Ca2IrPd3Ge4 [P-4m2, #115] by DFT-r2SCAN -> permittivity at 633 nm (ε1) -6.7, permittivity at 633 nm (ε2) 16
Co2Ni3Ir [Cmmm, #65] by DFT-r2SCAN -> elastic constant (C11) 299 GPa, elastic constant (C12) 244 GPa, elastic constant (C13) 154 GPa, elastic constant (C22) 295 GPa, elastic constant (C23) 181 GPa, elastic constant (C33) 349 GPa
Hf2Rh4Pd2B [I4/mmm, #139] by DFT-r2SCAN -> permittivity at 633 nm (ε1) 14, permittivity at 633 nm (ε2) 30
KLuTe2 [R-3m, #166] by r2SCAN+rVV10 -> electron density of states mass 1.4 m_e, effective density of conduction states at 300 K 4e+19 per cm³, distance to the next conduction band 1.66 eV, hole mass 0.49 m_e, hole density of states mass 0.99 m_e, effective density of valence states at 300 K 2.5e+19 per cm³
Cs2RuBr6 [Fm-3m, #225] by r2SCAN+rVV10 -> quadrupole coupling size (Ru) 229 MHz, highest NQR line (Ru) 68.7 MHz, field gradient Vzz (Br) 38.2 ×10²¹ V/m², field gradient's asymmetry (Br) 0.26, quadrupole coupling size (Br) 285 MHz, highest NQR line (Br) 144 MHz
pentanickel tetraphosphide [P6_3mc, #186] by DFT-r2SCAN -> colour CIELAB (L*) 77, colour CIELAB (a*) 1, colour CIELAB (b*) 6, colour CIELAB (C*) 6
IrAgB [Fdd2, #43] by DFT-r2SCAN -> states at the Fermi level per eV per atom of its element (Ir 5d) 0.23, states at the Fermi level per eV per atom of its element (Ag 4d) 0.034, states at the Fermi level per eV per atom of its element (B 2p) 0.12
Ba10MnRu4O20 [I4/mmm] by r2SCAN+U -> magnetisation 0.26 T, spin polarisation at Fermi level -87 %
C6H9ClINO [P2_1/c, #14] by r2SCAN+rVV10 -> volume 11.3 Å³ per atom [experimental value: volume 11.73 Å³/atom (200 K, diffraction)]
Ir2AuB2 [I4/mmm, #139] by DFT-r2SCAN -> reflectance (450 nm) 58 %, reflectance (550 nm) 61 %, reflectance (633 nm) 63 %, reflectance (650 nm) 63 %
La5Pd5Au2 [C2/m, #12] by DFT-r2SCAN -> interband ε2 (3 eV) 12, interband ε2 (5 eV) 7.1
Cr2Ru5Ir [Amm2], 99Ru Mössbauer spectrum by DFT-r2SCAN -> mean isomer shift against Ru metal 0.02 mm/s